Computed values

[r2SCAN+U] Fe₄B₆O₁₃ in Cc, no. 9: mass density = 3.24 g/cc, signed distance to the hull of all other phases (positive above) = 93 meV/atom
[perturbation theory (r2SCAN)] Ti₂Cu₇NaSe₈ in F4̄3m, no. 216, temperature: 300, bands: hse06, carriers: electrons, doping: 19: high-frequency dielectric constant used as input to AMSET = 7.9
[AMSET (on r2SCAN's bands)] AlHCl2 in Immm, wavelength: 193, thickness: 2000, diameter: 80, bias: 5, gap: HSE06, bands: semilocal: electron mobility in the photodiode = 9.0 cm2/V·s, hole drift mobility in the photodiode = 9.6 cm2/V·s
[r2SCAN meta-GGA] (211) Ta₂ZrCaO₂N₄ surface in P1, no. 1: surface energy σ = 1.6 J/m^2
[r2SCAN+U] Cr₂Ni₂Ge₂O₉ in P3̄c1, no. 165: K0 = 227 GPa
[r2SCAN meta-GGA] niggliite (SnPt): K0 = 146 GPa
[HSE06 hybrid DFT] Mg5Ag2P4 in I-42m: calculated electronic band gap = 1.8 eV
[DD-r2SCANH with spin-orbit coupling] Ra4Ba2Hf5TiO18 in Amm2: calculated electronic band gap = 5.4 eV
[r2SCAN meta-GGA] NiCu4Al5 in C2/m, (201) surface, no spin: vacuum work function = 4.3 eV
[r2SCAN+rVV10] AuSbTe in P212121: a-axis lattice thermal conductivity at 300 K (r2SCAN, phonon BTE) = 1.88 W/(m·K), lattice thermal cond. κ_latt ∥ b (T = 300 K, r2SCAN, Boltzmann eq.) = 2.35 W/(m·K), c-axis phonon thermal conductivity κph at T = 300 K (Boltzmann transport equation, r²SCAN meta-GGA) = 0.36 W/(m·K), κ-weighted median phonon MFP (r2SCAN, BTE, 300 K) = 20.0 nm, isotopically pure average lattice thermal conductivity at 300 K (r2SCAN, BTE) = 1.54 W/(m·K), Γ_4ph/Γ_total of heat-carrying phonons at 300 K (r2SCAN, BTE) = 23.8 %
[r2SCAN meta-GGA] Na5Ba2Te2 in P4/nmm: shear modulus = 7 GPa, elastic modulus (E) = 17 GPa
[r2SCAN meta-GGA] In₄Ge₄O₁₃F in F4̄3m, no. 216: total magnetic moment per atom = 0.0 Bohr magnetons per atom
[HSE06 hybrid DFT] Re₂SiP₂ in P4̄c2, no. 116: calculated smallest direct band-gap energy Eg,dir = 1.08 eV
[r2SCAN meta-GGA] spinel CoFe2S4 in Fd-3m: highest magnetic moment on any atom = 3.42 μ_B, μ0M = 0.53 T, absolute value of the spin polarization at EF = 33 %
[PBEsol, from the optical spectrum] Ni₃Ba₄H₁₂ in Im3̄m, no. 229, wavelength: 555, thickness: 200: plasma frequency of the Drude term = 2.49 eV
[Boltzmann equation in PET-MAD, on a structure that the potential relaxed and DFT didn't, with Ta's mass set to 121.8] LaTiTaO6 in P6322, temperature: 300, mass of: Ta, mass: 121.8: relative coherence contribution to the lattice thermal conductivity at 300 K (BTE, machine-learned potential, mass of one element modified) = 17.78 %, MLP-BTE ratio of four-phonon to total scattering for heat-conducting modes at T = 300 K, with the mass of one atomic species altered = 14.8 %, phonon mean free path at 50% cumulative lattice thermal conductivity at 300 K (BTE, machine-learning potential, one element's mass changed) = 13.0 nm, phonon BTE thermal conductivity in the a direction at 300 K from an ML potential with a modified mass for one atomic species = 2.85 W/(m·K), κL along b at 300 K (BTE, MLIP, one element's mass modified) = 2.85 W/(m·K), c-axis lattice thermal conductivity κl at T = 300 K from Boltzmann transport with a machine-learning force field (MLFF) and a modified mass for one atomic species = 2.44 W/(m·K)
[G₀W₀@r2SCAN, with spin-orbit coupling where it matters, at 300 K] Sc₃Cd₂SbS₈ in R3̄m, no. 166, start: r²SCAN, carriers: holes: DOS mass of holes mdh from G0W0 quasiparticle bands = 2.90 m_e
[r2SCAN meta-GGA] BiSnPt₂HfLu in P4̄m2, no. 115: E_f = -1.1 eV/atom
[r2SCAN meta-GGA] (210) AgMg₂Li surface in Fm3̄m, no. 225: vacuum work function = 3.5 eV
[r2SCAN meta-GGA] (210) ZnSc₃N surface in Pm3̄m, no. 221: surface energy σ = 1.8 J/m^2
[HSE06 hybrid DFT] Au₂BaS₂ in I4₁/amd, no. 141: calculated electronic band gap = 2.5 eV [lab value: optical gap 2.49 eV (at an unstated temperature)]
[HSE06 hybrid DFT] Ge₈Se₇S in P1̄, no. 2: calculated electronic band gap = 1.4 eV
[r2SCAN meta-GGA] TeI₂ in P4₂/mnm, no. 136: calculated electronic band gap = 1.0 eV
[DFT (PBEsol)] PbPtTi₆ in Pm3̄, no. 200: shear modulus = 70 GPa, elastic modulus (E) = 180 GPa
[r2SCAN+rVV10] SnZrRu₂ in Fm3̄m, no. 225: shear modulus = 118 GPa, elastic modulus (E) = 300 GPa
[r2SCAN meta-GGA] LaAcBe2O5 in Cc: static dielectric constant = 32
[r2SCAN meta-GGA] Al₂Be₂CSe₃ in P4̄m2, no. 115: E_f = -0.7 eV/atom
[r2SCAN meta-GGA] TiHfGeO₆ in P2₁/c, no. 14: K0 = 217 GPa
[DFT (PBEsol)] Ta₆Si₂O₉N₂ in P3̄m1, no. 164: total magnetic moment per atom = 0.0 Bohr magnetons per atom
[r2SCAN+rVV10] LiY3MgAs4 in R3m: E_f = -1.5 eV/atom
[r2SCAN meta-GGA] Sn₄RbCs₇Br₆Cl₁₈ in Cmm2, no. 35: cell volume per atom = 33 Å³/atom
[r2SCAN+U] AlTiB₂O₆ in R3̄, no. 148, temperature: 300: four-phonon scattering fraction for heat-carrying modes at 300 K from the Boltzmann transport equation with r2SCAN+U = 2.9 %, MFP above which phonons contribute half of κL at 300 K from the Boltzmann transport equation with r²SCAN+U = 40.6 nm